Calculated properties

compound, space group, system, experiment, functional, remark, result
SnWO4, Pnna, interstitial Al, -, "r²SCAN, against HSE06's band edges", -, energy separation between the deepest defect level and the nearest band edge 0.72 eV
Gd3Ni6In2, Im-3m, -, -, r2SCAN, -, average volume per atom 17 Å^3/atom
orthorhombic GaAlP2S8, "P222, orthorhombic", -, -, r²SCAN+rVV10, -, theoretical density 2.28 g/cm³; energy relative to competing phases 38 meV/atom; cohesive energy (E_coh) 3.77 eV/atom
hexagonal KCuSe, "P63/mmc, hexagonal", (11-24)-oriented surface, -, r2SCAN, -, IP 3.3 eV
K2Pt(IO3)6, R-3, -, -, HSE06, -, calculated band gap 4.1 eV
orthorhombic CaPdAl, "Pbcm, orthorhombic", (1 0 0)-oriented surface, -, "RPA, on RPBE's structures", -, adsorption energy of CO in the random phase approximation -0.80 eV
FeGa2S4, P-3m1, -, -, r²SCAN+rVV10, -, calculated band gap 0.7 eV
cubic BaNbO3, -, (3 1 0)-oriented surface, -, r²SCAN+rVV10, -, surface formation energy 1.7 J/m^2
rhombohedral Rb4MgBr6, "R-3c, rhombohedral", (11-20)-oriented surface, -, r²SCAN+rVV10, -, IP 5.9 eV
TaNiGe, Pnma, (210) surface, -, r2SCAN, -, H adsorption energy (r2SCAN) -0.85 eV; OH adsorption energy using the regularized-restored SCAN (r²SCAN) functional -1.489 eV; r2SCAN adsorption energy of H relative to that of OH 0.64 eV
orthorhombic Hf3Pd3Al2, "Cmcm, orthorhombic", (1 1 3)-oriented surface, -, r2SCAN, -, work function Φ 4.1 eV
Ca3PbS4, Pmmm, -, -, optB86b-vdW, -, average volume per atom 24 Å^3/atom
Sr3HoRhO6, R-3c, (11-20) surface, -, r2SCAN, 4f levels left out, IP 2.8 eV
Na3LiHf2S6, C2/m, (001) surface, -, r2SCAN, -, surface formation energy 0.5 J/m^2
cubic ZrRh3B, "Pm-3m, cubic", -, -, r²SCAN+rVV10, -, net magnetic moment μ 0.0 Bohr magnetons per atom
orthorhombic Cu2CdSiS4, "Pmn21, orthorhombic", (0 1 0)-oriented surface, -, the study of adsorption in HSE06 (starting from r²SCAN's structures), -, E_ad of H using HSE06 1.54 eV
orthorhombic Ba3Al2Ge3, "Cmcm, orthorhombic", -, -, r2SCAN, -, average volume per atom 29 Å^3/atom
Ca5Al6O14, Cmc21, -, -, "a search for hops corrected in HSE06 (with a learned potential, which alone relaxed some or all structures)", here with no correction for the supercell's size, "E_m (Cu_i, lowest-barrier path, HSE06) 0.834 eV"
orthorhombic V2IrB2, "Pnnm, orthorhombic", compare: mixture, -, BEEF-vdW, -, energy of formation ΔE_f at the BEEF-vdW level -0.691 eV/atom; BEEF-vdW ensemble standard deviation of the formation energy 0.096 eV/atom; spread of ΔE = E − E(competing-phase mixture) 19 meV/atom; share of ensemble functionals that energetically favor it over the mixture of competing phases 0.00 %
SnNb2Si(PO4)6, R3, (2-1-13) surface, -, r2SCAN, may be polar, surface formation energy 1.4 J/m^2
tetragonal Ca3TiO5, "I4/mcm, tetragonal", (1 0 0)-oriented surface, -, r²SCAN+rVV10, a learned potential puts a cut that couldn't be used 0.10 J/m² lower; the crystal distorts in a learned potential, depth of the conduction band minimum below the vacuum level in semilocal DFT -0.82 eV; ionization potential (semilocal DFT) 2.51 eV
Ca2YSe3, P-3m1, -, -, r²SCAN+rVV10, -, theoretical density 4.53 g/cm³; energy relative to competing phases 10 meV/atom; cohesive energy (E_coh) 5.04 eV/atom; D(E_F) 0.23 per eV per atom
hexagonal BaPt, "P63/mmc, hexagonal", -, "volume 30.01 Å³/atom (293 K, diffraction)", rev-vdW-DF2, -, average volume per atom 30 Å^3/atom
SmPd2Al3, P6/mmm, -, -, r2SCAN, -, ΔH_f -0.9 eV/atom
naldrettite (Pd2Sb), -, -, -, r2SCAN, -, ΔH_f -0.4 eV/atom
orthorhombic MgPtSi, "Pnma, orthorhombic", compare: mixture, -, LDA against the same mixture relaxed again, -, LDA energy relative to the mixture of competing phases -21 meV/atom
cubic ordered In0.75Al0.25P, "P-43m, cubic", -, -, HSEsol, -, net magnetic moment μ 0.0 Bohr magnetons per atom
orthorhombic TiMn2B4, "Immm, orthorhombic", -, -, r2SCAN, -, theoretical density 5.61 g/cm³; energy relative to competing phases 31 meV/atom; cohesive energy (E_coh) 5.84 eV/atom; D(E_F) 0.26 per eV per atom
trigonal Bi4As2Se3, "P-3m1, trigonal", -, -, HSE06, -, calculated direct gap E_g^dir 0.61 eV; calculated fundamental gap including spin–orbit effects 0.00 eV
orthorhombic VFe3Al2, "Cmmm, orthorhombic", -, -, r2SCAN, -, B_0 110 GPa
tetragonal CeZnGeO, "P4/nmm, tetragonal", (1 0 2)-oriented surface, -, r2SCAN, -, surface formation energy 0.9 J/m^2
orthorhombic Y11Ir4Tl9, "Cmmm, orthorhombic", (1 0 0)-oriented surface, -, r2SCAN, -, work function Φ 3.0 eV